formula & space group & case & method & remark & computed lowest direct bandgap [eV] & experiment \\
\hline
YGa$_2$Al$_3$N$_6$ & P3m1 & - & HSE06@PBE & - & 3.490 & - \\
WMoSe$_4$ & P$\bar{6}$m2 & - & rVV10 & - & 1.164 & WMoSe4 (alloy, P63/mmc): smallest direct gap = 1.6 eV (80 K, reflectance) \\
K$_3$ScCl$_6$ & Fm$\bar{3}$m & - & DFT (PBEsol) & - & 4.088 & - \\
MgCdS2 & I-42d & - & hybrid DFT (HSE06) & - & 3.311 & - \\
BaB2ZrO6 & R-3 & -1% biaxial strain in the (0001) plane & HSEsol & - & 6.321 & - \\
InGa$_3$TeSe$_3$ & P3m1 & +0.75% biaxial strain in the (0001) plane & DFT (LDA) & doubtful: the gap is so narrow that the bands may be crossed or inverted & 0.116 & - \\
InB$_2$N$_3$ & P3m1 & -3.6% uniaxial strain along [0001] & HSEsol & - & 1.549 & - \\
InGaN$_2$ & P$\bar{4}$m2 & -2% biaxial strain in the (001) plane & GW (G₀W₀@PBE) & - & 0.722 & In0.5Ga0.5N (alloy, wurtzite, P63mc): band gap = 1.75 eV (film, 295 K, optical absorption) \\
Mg$_3$CdSe$_4$ & P$\bar{4}$3m & - & GLLB-SC & - & 3.645 & - \\
beta-PtI2 & P21/c & - & rev-vdW-DF2 & - & 0.925 & - \\
Zr$_2$RhAuSn$_2$ & R3m & - & DFT (PBEsol) & - & 1.145 & - \\
rutile titania & - & - & revPBE & - & 1.896 & smallest direct gap = 3.2 eV (rutile) \\
AgI & F-43m & +3% biaxial strain in the (001) plane & GW (G₀W₀@PBE) & - & 2.274 & unstrained AgI (zincblende, F-43m): band gap = 2.8 eV \\
LaLuTa2O8 & P2 & on the lattice of YLuTa2O8 & hybrid DFT (HSE06) & - & 5.775 & - \\
Mg$_6$O$_5$S & P2/m & -2.25% uniaxial strain along [010] & HSE06@PBE & - & 2.965 & - \\
zinc-blende BeSe & F-43m & - & LDA (VWN) & - & 4.025 & smallest direct gap = 5.5 eV (zincblende, direct gap at zone centre) \\
zinc blende SiGe & - & -1.2% biaxial strain in the (110) plane & GW (G₀W₀@PBE) & - & 2.251 & - \\
CdSnSi$_2$O$_7$ & C2 & -0.75% biaxial strain in the (001) plane & DFT (PBEsol) & - & 2.650 & - \\
GaAl2P3 & C222 & - & DFT (PBEsol) & - & 1.494 & - \\
AlP & F-43m & on the lattice of AlAs & GW (G₀W₀@PBEsol) & - & 2.920 & unstrained AlP (F-43m): smallest direct gap = 3.62 eV \\
cadmium(II) chloride & R$\bar{3}$m & -1% biaxial strain in the (0001) plane & HSE06@PBE & - & 4.956 & unstrained CdCl2 (R-3m): band gap = 6.4 eV (single crystal, near-normal-incidence reflectance) \\
hexagonal diamond (carbon) & - & at 4 GPa & PBE0@PBE & - & 7.004 & C (diamond, Fd-3m) at ambient pressure: smallest direct gap = 7.0 eV (approximate, optical spectrum threshold) \\
AuCs & Pm$\bar{3}$m & - & MS2 & - & 1.503 & - \\
Sr$_2$ZrPbO$_6$ & P4/mmm & on the lattice of Ba2ZrPbO6 & HSE06@PBE & - & 2.977 & - \\